Simulation summary

cubic CoO (#225) by rev-vdW-DF2 -> cell volume per atom 9.0 A^3/atom [experimental value: volume 9.65 Å³/atom (diffraction)]
fluorite-type SrF₂ by r²SCAN0 -> cell volume per atom 16.0 A^3/atom [experimental value: volume 16.26 Å³/atom (diffraction)]
α-WCl₆ by vdW-DF3-opt2 -> cell volume per atom 24.7 A^3/atom [experimental value: volume 25.50 Å³/atom (diffraction)]
AlN (F-43m) by revTPSS -> cell volume per atom 10.5 A^3/atom [experimental value: AlN (P63mc): volume 10.43 Å³/atom (diffraction)]
L21 Pd₂TiIn by r2SCAN meta-GGA -> cell volume per atom 16.4 A^3/atom
Ba₃GeS₅ (#62) by SCAN -> cell volume per atom 27.9 A^3/atom [experimental value: volume 27.49 Å³/atom (296 K, diffraction)]
zabuyelite (Li₂CO₃) (#15) by PET-MAD (a learned potential that was trained on r²SCAN), at its own relaxed structure and not DFT's -> cell volume per atom 9.6 A^3/atom [experimental value: volume 9.88 Å³/atom (diffraction)]
LiGaSe₂ (#33) by vdW-DF-cx -> cell volume per atom 23.5 A^3/atom [experimental value: volume 22.98 Å³/atom (diffraction)]
chalcopyrite LiInTe₂ (#122) by r²SCAN+rVV10 -> cell volume per atom 32.7 A^3/atom
rocksalt AgBr by vdW-DF3-opt2 -> cell volume per atom 23.7 A^3/atom [experimental value: volume 24.07 Å³/atom (diffraction)]
Li₂WO₄-I by r²SCAN+rVV10 -> cell volume per atom 13.3 A^3/atom [experimental value: volume 13.61 Å³/atom (diffraction)]
rhombohedral CsGeCl₃ by optB88-vdW -> cell volume per atom 31.1 A^3/atom
tetragonal zircon BiVO4 (I41/amd) by vdW-DF3-opt2 -> cell volume per atom 14.4 A^3/atom [experimental value: volume 14.63 Å³/atom (diffraction)]
BaSO₄ (#62) by HSEsol -> cell volume per atom 14.1 A^3/atom [experimental value: volume 14.46 Å³/atom (diffraction)]
ErCl₃ (#12) by r²SCANh -> cell volume per atom 31.1 A^3/atom
CsCl-type TiRu by r²SCAN0 -> cell volume per atom 14.2 A^3/atom [experimental value: volume 14.42 Å³/atom (diffraction)]
Ag₂Nb(S₂)(P₂S₆) (#62) by r2SCAN meta-GGA -> cell volume per atom 21.6 A^3/atom [experimental value: volume 20.92 Å³/atom (diffraction)]
Heusler Ru₂MnSi (#225) by vdW-DF2 -> cell volume per atom 13.8 A^3/atom
CsSc(SeO₃)₂ (#62) by MS2 -> cell volume per atom 17.6 A^3/atom [experimental value: volume 17.12 Å³/atom (298 K, diffraction)]
PbVO2(SeO3)F (Pbca) by B3LYP -> cell volume per atom 15.5 A^3/atom [experimental value: volume 14.46 Å³/atom (293 K, diffraction)]
Li₂In₂SiS₆ (#9) by vdW-DF-cx -> cell volume per atom 21.7 A^3/atom [experimental value: volume 21.87 Å³/atom (296 K, diffraction)]
Lu₅Ge₃ (#193) by SCAN -> cell volume per atom 22.3 A^3/atom
Cs₃Nb₂AsSe₁₁ (#9) by BLYP -> cell volume per atom 39.0 A^3/atom [experimental value: volume 31.08 Å³/atom (diffraction)]
chalcopyrite CdSnAs2 (I-42d) by SCAN -> cell volume per atom 28.2 A^3/atom